According to CHGNet 0.3.0 (machine-learned potential), B-Nb2O5 (under uniaxial strain of -1% in the [010] direction) has a volume of 13 Å³/atom. When unstrained Nb2O5 (C2/c) is measured, the volume is 11.91 Å³/atom (diffraction).
According to DFT-r2SCAN, orthorhombic AuSe2 [Pnnm, orthorhombic] has a calculated band gap of 0.0 eV.
At the DFT-HSE06 level, rhombohedral O6Sn2SrZn [R3, rhombohedral] shows a calculated band gap of 3.4 eV.
At the WC level, monoclinic ordered Hf0.25Ti0.75O2 [C2/m, monoclinic] shows a calculated smallest direct gap of 1.933 eV.
According to DFT-r2SCAN, a two-dimensional (2D) nanosheet of ordered MoS0.5Se1.5 has a calculated smallest direct gap of 1.570 eV.
At the PET-OMAD-S (machine-learned potential) level, C15b Cu4MgSn (+1.5% [110] uniaxial strain, lateral dimensions fixed) shows an energy relative to the unstrained cell of 1.721 meV/atom and a uniaxial stress, positive in tension of 2.527 GPa.
According to DFT (LDA), hexagonal ClGa2Sb [P-6m2, hexagonal] (pressure: 2 GPa) has a volume of 23 Å³/atom.
According to DFT-PBE, Sn2HfGeN4 [Cm] (+3.6% shear strain between [100] and [010]) has a calculated band gap of 1.3 eV.
According to DFT-PBE, orthorhombic ordered Hf0.25Zr0.5Ti0.25N [Pmm2, orthorhombic] (under uniaxial strain of -1% in the [100] direction) has a density of states within about 0.2 eV of the Fermi level of 0.297 states/eV per atom, an energy relative to the unstrained cell of 1.623 meV/atom and a uniaxial stress, positive in tension of -4.447 GPa.
According to PW91, trigonal B2GaN2P [P3m1, trigonal] (pressure: 10 GPa) has a mean electron mass of 0.40 m_e.
According to DFT-PBE, Ti3Pt3Ge2Si [P3m1] (+1% biaxial strain in the (0001) plane) has a calculated band gap of 0.8 eV.
According to DFT-PBEsol, rock salt InN [Fm-3m, cubic] (keeping the ScN lattice) has a bulk modulus of 300 GPa. As measured, unstrained InN (Fm-3m) has a bulk modulus of 170 GPa.
At the DFT (LDA) level, hexagonal PdZn3 [P-6m2, hexagonal] shows a bulk modulus of 150 GPa.
At the DFT (LDA) level, trigonal ordered In0.75Al0.25Sb0.25As0.75 [P3m1, trigonal] shows a volume of 27 Å³/atom.
According to PBE+D3(BJ), beta-GaS [P63/mmc] (on the lattice of GaSe) has a mean distance to the nearest neighbour of 2.409 Å and a mean distance from the S site to its 3 nearest neighbours of 2.409 Å.
At the PET-MAD-S 1.6 (machine-learned potential) level, rhombohedral ordered Sn0.5Ge2.5N4 [R-3m, rhombohedral] (pressure: 4 GPa) shows a volume of 10 Å³/atom.